Ca2AsI in #156 was studied in GW (G₀W₀@PBE), where its computed bandgap equals 3.0 eV. Within LDA, CrSeBr in #12 (up-up-down magnetic order) is found to have a computed bandgap of 0.7 eV. Si2CP4 in Aea2 was studied in optB86b-vdW (remark: doubtful: the gap is so narrow that the bands may be crossed or inverted), where its computed bandgap equals 0.0 eV. Within HSE06, In4P2BiSb in #6 is found to have a computed bandgap of 0.0 eV. When GaAlO3 (alloy, R-3c) is measured, the band gap is 6.45 eV (film, XPS energy-loss onset). GaAlO3 in #15 ((001) biaxial strain, ε∥ = +1.6%, ε⊥ = 0) was studied in DD-r2SCANH, where its computed bandgap equals 6.0 eV. Experiment gives PdTa2S6 (C2/m) a band gap of 0.82 eV (nanostructure, 3 layers). PdTa2S6 in #12 (+3% isotropic strain within the (100) plane) was studied in r2SCAN, where its computed bandgap equals 0.2 eV. CdBaAsF in #129 ([001] axis strained uniaxially by -0.75%) was studied in DD-RSH-CAM, where its computed bandgap equals 1.9 eV. Within LDA (VWN), GaAl2YN4 in #65 is found to have a computed bandgap of 2.0 eV. ordered GaAs0.875Sb0.125 in #146 (lattice fixed to that of In8As7Sb) was studied in r2SCANh (remark: doubtful: the k-points may have missed a band edge, or a crossing of bands), where its computed bandgap equals 0.4 eV. Sn4Cu3Co in #164 was studied in BLYP, where its computed bandgap equals 0.0 eV. Within HSE06, MgCd5SSe5 in #156 is found to have a computed bandgap of 1.8 eV. Al3In2Sc2N7 in #8 ([010] axis strained uniaxially by -2.4%) was studied in r2SCAN, where its computed bandgap equals 2.2 eV. MnSrTeO6 in #149 was studied in HSE06, where its computed bandgap equals 4.1 eV. Within PBEsol, AuScLu2O6 in #2 is found to have a computed bandgap of 1.8 eV. Within GAM, CoPbS2 in #129 (AFM stacking of FM (100) layers) is found to have a computed bandgap of 0.0 eV. CdSr3O4 in #221 was studied in HSE06, where its computed bandgap equals 1.9 eV.